LDA gives L12 Pt3Ag in Pm-3m (+0.8% uniaxial strain along [001]) an atomic volume of 14.9 Å3/atom. In experiments on unstrained Pt3Ag (Pm-3m), the volume is 14.83 Å³/atom (diffraction).

EAM (force field) predicts that monoclinic Ta10PdPt in C2/m has an atomic volume of 17.9 Å3/atom.

LDA gives cubic Sr3AsBr3 in Pm-3m an atomic volume of 32.2 Å3/atom.

r²SCAN predicts that cubic TiIrRhCd in F-43m has an atomic volume of 15.4 Å3/atom.

HSE predicts that InAlSi2 in P4/mmm (remark: doubtful: it relaxed to a cell whose proportions differ from the given one's by over 8%) has an atomic volume of 18.9 Å3/atom.

HSE gives Ga3AlN2P2 in Cmm2 an atomic volume of 15.3 Å3/atom.

Stillinger-Weber (force field) predicts that cubic zinc telluride in F-43m (at 2 GPa) has an atomic volume of 27.4 Å3/atom. When ZnTe (F-43m) at ambient pressure is measured, the volume is 28.08 Å³/atom (diffraction).

PET-OMAD-S (machine-learned potential) gives trigonal YScInN3 in P3m1 (biaxially strained by -2% in the (0001) plane) an atomic volume of 12.3 Å3/atom.

r²SCAN predicts that rhombohedral Ga6AlP3Bi4 in R3m has an atomic volume of 26.7 Å3/atom.

GGA-PBEsol predicts that monoclinic Sn3Se2Te in P21/m has an atomic volume of 27.8 Å3/atom.

SOGGA gives tetragonal IrAu3 in I4/mmm an atomic volume of 16.0 Å3/atom.

mBEEF gives hexagonal Cd2Cu2SiGe in P-6m2 an atomic volume of 17.4 Å3/atom.

PET-OMAD-S (machine-learned potential) gives monoclinic BaAs3 in C2/m (biaxially strained by +0.8% in the (001) plane) an atomic volume of 27.1 Å3/atom.

r²SCAN gives orthorhombic GaAlNP in Pmc21 (at 6 GPa) an atomic volume of 14.5 Å3/atom.

BEEF-vdW predicts that orthorhombic CoCu7 in Fmmm has an atomic volume of 12.1 Å3/atom.

GGA-PBEsol predicts that tetragonal Mg2PbSiSb4 in I-4 (biaxially strained by -0.8% in the (001) plane) has an atomic volume of 32.6 Å3/atom.

HSE12 predicts that C49 HfSi2 in Cmcm has an atomic volume of 16.2 Å3/atom. As measured, it has a volume of 16.23 Å³/atom (diffraction).

PET-OMat-S (machine-learned potential) gives trigonal In3Ga5As8 in P3m1 an atomic volume of 26.0 Å3/atom.

GGA-PBEsol gives rhombohedral AuSn2Sb in R-3m (biaxially strained by +3% in the (0001) plane) an atomic volume of 25.4 Å3/atom.

r²SCAN predicts that zinc-blende SiGe in F-43m (at 6 GPa) has an atomic volume of 20.0 Å3/atom.

r²SCAN gives B2 RuAl in Pm-3m an atomic volume of 13.3 Å3/atom. In the lab, it shows a volume of 13.39 Å³/atom (diffraction).

HSE predicts that tetragonal YRu2P2 in I4/mmm has an atomic volume of 15.3 Å3/atom.

rVV10 predicts that tetragonal LaMnAs in P4/nmm has an atomic volume of 21.3 Å3/atom.

rVV10 gives rhombohedral Cu2MoBr6 in R-3 an atomic volume of 26.1 Å3/atom.